orthorhombic copper metagermanate by HSEsol → V/N 12.0 Å^3/atom; vs lab value: volume = 11.98 Å³/atom (diffraction)
delafossite PdCrO$_2$ by DFT (LDA) → a 2.791 Å, c-axis length 18.230 Å; vs lab value: a = 2.923, c = 18.093 Å (delafossite, 300 K, hexagonal setting, synchrotron X-ray powder diffraction)